Computed values

revPBE+D3 predicts that PdH in Fm-3m has a volume of 8.3 Å³/atom. Experiment gives it a volume of 8.12 Å³/atom (diffraction).

vdW-DF2 gives Eu3In2P4 in Pnnm a magnetic moment of 2.32 μ_B/atom.

BEEF-vdW gives hexagonal Cs2W3O9(TeO3) in P63 a B_0 of 43 GPa.

RPBE predicts that B1 CrN (remark: the same as without the splitting, since it is a metal in RPBE) has an ω_max(Γ) with LO-TO splitting of 505 1/cm.

BEEF-vdW predicts that tetragonal SrMg3SiN4 in I41/a has a volume of 12.9 Å³/atom. Experiment gives it a volume of 12.40 Å³/atom (293 K, diffraction).

PET-MAD, Reuss's bound at 300 K, on a structure that the potential relaxed and DFT didn't predicts that hcp Hf in P63/mmc has a B_0 of 80 GPa. In experiments on Hf (P63/mmc), the bulk modulus is 109 GPa (hcp).

PBE0 predicts that triclinic Cs2In2(Te4O10)(TeO3)2 in P-1 has an E_form of -1.27 eV atom⁻¹.

PET-OMat (a learned potential that was trained on PBE), at its own relaxed structure and not DFT's predicts that monoclinic CuF2 has a volume of 12.1 Å³/atom. In experiments on it, the volume is 11.45 Å³/atom (diffraction).